Simulation summary

Formula & Symmetry & System & experiment & Method & Remark & Result \\
\hline
CsK4CuO2Se & P4/mmm & As substituting for O, 1 in 8 & - & HSE06+SOC & doubtful & calculated widest gap near the Fermi level 1.033 eV \\
Rb2Zn3O4 & C2/c & neutral Zn vacancy (site 2 of 2), 36-atom cell & - & hybrid DFT (HSE06) & - & calculated widest gap near the Fermi level 2.219 eV; calculated gap between filled and empty levels 0.297 eV; net spin moment of the cell 2 μB; largest spin moment on one atom 0.546 μB \\
Sr$_{2}$OPo & P4/nmm, #129 & neutral point defect Vac$_{\mathrm{O}}$, 32-atom simulation cell & - & hybrid DFT (HSE06) & - & calculated widest gap near the Fermi level 1.945 eV; calculated gap between filled and empty levels 0.156 eV; net spin moment of the cell 0.000 μB; largest spin moment on one atom 0.000 μB \\
Ti$_{2}$ZrCaO$_{7}$ & C2, #5 & neutral point defect O$_{\mathrm{i}}$, 33-atom simulation cell & - & hybrid DFT (HSE06) & - & calculated widest gap near the Fermi level 5.222 eV; calculated gap between filled and empty levels 5.222 eV \\
Cd2Hg3S3Se2 & Imm2 & neutral Hg vacancy (site 3 of 3), 30-atom cell & - & hybrid DFT (HSE06) & - & calculated widest gap near the Fermi level 0.987 eV; calculated gap between filled and empty levels 0.000 eV \\
clinopyroxene MgGeO$_{3}$ & C2/c, #15 & point defect B$_{\mathrm{Ge}}$, 12.5% B doping & undoped MgGeO3 (Pbca): optical gap = 5.68 eV (polycrystal, 295 K, diffuse reflectance) & hybrid DFT (HSE06) & - & calculated widest gap near the Fermi level 2.460 eV; calculated gap between filled and empty levels 2.460 eV; net spin moment of the cell 1 μB; largest spin moment on one atom 0.685 μB \\
Al$_{3}$In$_{2}$ScN$_{6}$ & Cm, #8 & point defect Hg$_{\mathrm{Al}}$ (site 2 of 3), substitution level 1/9 & - & hybrid DFT (HSE06) & - & calculated widest gap near the Fermi level 1.406 eV; calculated gap between filled and empty levels 0.453 eV; net spin moment of the cell 1 μB; largest spin moment on one atom 0.356 μB \\
keatite (SiO2) & P43212 & Ir substituting for Si (site 1 of 2), 1 in 12 & undoped SiO2 (hexagonal, P3121): band gap = 8.9 eV (direct) & M08-SO & doubtful: the run may have ended in a false, metastable or unconverged electronic or spin state & calculated widest gap near the Fermi level 5.619 eV; calculated gap between filled and empty levels 5.619 eV; net spin moment of the cell 1 μB; largest spin moment on one atom 0.677 μB \\
FePTe & P2$_{1}$/c, #14 & - & - & hybrid DFT (HSE06) & - & calculated widest gap near the Fermi level 1.876 eV; calculated gap between filled and empty levels 1.876 eV \\
LuGe2TaO8 & I-4 & neutral Ge vacancy (site 1 of 2), 24-atom cell & - & HSE12 & - & calculated widest gap near the Fermi level 3.442 eV; calculated gap between filled and empty levels 3.442 eV; net spin moment of the cell 4 μB; largest spin moment on one atom 0.801 μB \\
Cd$_{2}$Mg$_{2}$CsAs$_{3}$ & Pmmm, #47 & neutral point defect As$_{\mathrm{i}}$, 32-atom simulation cell & - & hybrid DFT (HSE06) & - & calculated widest gap near the Fermi level 0.518 eV; calculated gap between filled and empty levels 0.000 eV \\
HfH$_{2}$Se$_{2}$ & P-1, #2 & neutral point defect Vac$_{\mathrm{H}}$, 35-atom simulation cell & - & hybrid DFT (HSE06) & - & calculated widest gap near the Fermi level 1.280 eV; calculated gap between filled and empty levels 0.000 eV \\
SnGeSi$_{4}$N$_{8}$ & Pm, #6 & - & - & mBJ & - & calculated widest gap near the Fermi level 3.887 eV; calculated gap between filled and empty levels 3.887 eV \\
V$_{2}$Ba$_{3}$O$_{8}$ & R-3m, #166 & point defect Cr$_{\mathrm{V}}$, substitution level 1/4 & undoped V2Ba3O8 (R-3m): optical gap = 3.57 eV (powder, diffuse reflectance edge) & hybrid DFT (HSE06) & doubtful: the run may have ended in a false, metastable or unconverged electronic or spin state & calculated widest gap near the Fermi level 2.153 eV; calculated gap between filled and empty levels 0.931 eV \\
TlRbS & R3m, #160 & point defect Ra$_{\mathrm{Rb}}$, substitution level 1/12 & - & hybrid DFT (HSE06) & - & calculated widest gap near the Fermi level 1.393 eV; calculated gap between filled and empty levels 0.554 eV; net spin moment of the cell 1 μB; largest spin moment on one atom 0.093 μB \\
GaInSc$_{3}$N$_{5}$ & Imm2, #44 & point defect Al$_{\mathrm{In}}$, substitution level 1/5 & - & r²SCAN0 & doubtful: the cell isn't fully relaxed & calculated widest gap near the Fermi level 3.136 eV; calculated gap between filled and empty levels 3.136 eV \\